Simulation summary

Crystal  Symmetry  System  lab value  Method  Remark  Result
In₅Bi₃  I4/mcm  -1% uniaxial strain along [110]  unstrained In5Bi3 (tetragonal, I4/mcm): a = 8.544, c = 12.68 Å  DFT (LDA)  -  lattice parameter a 8.205 Å; lattice constant c 12.80 Å; density 9.255 g cm⁻³; nearest-neighbor distance averaged over all atoms 3.155 Å; shortest center-to-vertex distance in the Bi coordination polyhedron 3.101 Å; maximum distance from Bi to its first-shell neighbors 3.541 Å
BiCrO₃  R32  -3% uniaxial strain along [0001]  unstrained BiCrO3 (C2/c): saturation moment per atom = 0.01 μB (in a saturating field, approximate weak net moment of antiferromagnet, below 120 K)  DFT-r2SCAN  -  net magnetic moment μ 0.60 μB/atom
BiInSe₃  -  2D slab, +3.6% uniaxial strain in its plane, at right angles to a shortest lattice vector  -  DFT-PBE  -  lattice parameter a 4.034 Å; lattice parameter b 7.371 Å; nearest-neighbor distance averaged over all atoms 2.793 Å; z_max − z_min of the atomic positions 6.767 Å; shortest center-to-vertex distance in the Se coordination polyhedron 2.729 Å; maximum distance from Se to its first-shell neighbors 3.174 Å
InGa2N3  P3m1  +6.75% shear strain between [11-20] and [0001]  -  PW91  -  theoretical bandgap energy 0.38 eV
HfTiS₄  P-3m1  -  -  HSEsol  -  theoretical bandgap energy 0.81 eV
KBa₄Sb₃O  I4/mcm  +2% uniaxial strain along [001], other dimensions held  -  MACE-MPA-0 (machine-learned potential)  -  strain energy 2.172 meV/atom; longitudinal stress in uniaxial tension (+) or compression (−) 0.941 GPa
AlInN2  P3m1  -  Al0.5In0.5N (alloy, wurtzite, P63mc): optical gap = 2.56 eV (film, sputtered on sapphire, degenerate n-type 10^20-10^21 cm-3, Burstein-Moss shifted)  GW (G₀W₀@PBE)  -  theoretical bandgap energy 1.80 eV
InGaS₂  R3m  -  -  PET-OMat-S+D3(BJ) (machine-learned potential)  -  Voigt–Reuss–Hill shear modulus 19.04 GPa; Young's modulus (Voigt–Reuss–Hill average) 47.82 GPa; second-order elastic constant C11 89.93 GPa; second-order elastic constant C12 25.33 GPa; second-order elastic constant C13 12.39 GPa; second-order elastic constant C33 40.48 GPa
CdZnO2  R-3m  -  -  DFT-r2SCAN  -  Voigt–Reuss–Hill shear modulus 54.24 GPa; Young's modulus (Voigt–Reuss–Hill average) 146.9 GPa; total-energy difference E − E_R3m -8.36 meV/atom; Voigt-Reuss-Hill Poisson ratio ν_VRH 0.354; polycrystalline longitudinal sound velocity 5.588 km s⁻¹
Li3Cu5O4  C2  on the lattice of In3Cu5O4  -  DFT-HSE06  doubtful: a control may not isolate what it is meant to, or may not be quite as described  theoretical bandgap energy 2.79 eV
In₃Al₃N₄As₂  P3m1  -0.75% biaxial strain in the (0001) plane  -  DFT-r2SCAN  -  lattice strain Δd/d0 of the (0001) planes 0.517 %
Ge5S2Se3  R-3m  -  -  PET-OMat-S (machine-learned potential)  -  heat of formation -0.20 eV per atom
In₇GaAs₈  Pm  -1.5% biaxial strain in the (001) plane  -  DFT-PBE  -  theoretical bandgap energy 0.00 eV
InBi  P63/mmc  -  -  DFT-r2SCAN  -  density of states within about 0.2 eV of the Fermi energy 0.583 states/eV per atom; average vF 8.626 10⁵ m/s
PbSb2O6-type SrSb₂O₆  P-31m  -1% uniaxial strain along [0001]  -  DFT-PBEsol  -  theoretical minimum vertical band gap 3.213 eV
HfVO4  P21/c  -  -  DFT-HSE06  -  net magnetic moment μ 0.17 μB/atom
TiO₂  Fd-3m  -  TiO2 (anatase, I41/amd): band gap = 3.21 eV (powder, UV-vis diffuse reflectance)  PBE0  -  theoretical bandgap energy 5.84 eV
CsSb₂Se₆  Fd-3m  at 1.5 GPa  -  DFT-PBE  -  density of states within about 0.4 eV of the Fermi energy 0.508 states/eV per atom
Pt2GeSi  P21/m  on the lattice of Ni2GeSi  -  DFT-PBEsol  -  density of states within about 0.2 eV of the Fermi energy 0.214 states/eV per atom
rock-salt ZrN  -  +1.5% biaxial strain in the (110) plane  unstrained ZrN (Fm-3m): volume = 11.99 Å³/atom (diffraction)  DFT-PBEsol  -  volume 12.0 Å^3/atom
CaZnO2  R-3m  at 12 GPa  -  DFT (LDA)  -  theoretical bandgap energy 3.33 eV
GeSnC₂  R3m  +1.6% uniaxial strain along [0001]  -  DFT-PBE  -  lattice parameter a 3.419 Å; lattice constant c 17.82 Å; density 5.947 g cm⁻³; nearest-neighbor distance averaged over all atoms 1.846 Å; shortest center-to-vertex distance in the Ge coordination polyhedron 2.103 Å; maximum distance from Ge to its first-shell neighbors 2.103 Å
ZrS2  -  sheet  -  DFT-PBE  -  theoretical bandgap energy 0.98 eV
Ga₂AlN₃  Imm2  -  -  rSCAN  -  hole effective mass (harmonic mean over directions) 0.501 m_0